{"formula": "arsenic selenide (As2Se3)", "sg": "No. 12", "case": "(100)-plane biaxial strain: -1%", "xc": "PBE+D3(BJ)", "volume [A^3/atom]": 22.6, "expt.": "unstrained As2Se3 (C2/m): volume = 23.13 Å³/atom (diffraction)"}
{"formula": "cubic STO", "sg": "No. 221", "case": "(001)-plane biaxial strain: +2.4%", "xc": "GGA-PBE", "volume [A^3/atom]": 12.7, "expt.": "unstrained SrTiO3 (Pm-3m): volume = 11.85 Å³/atom (diffraction)"}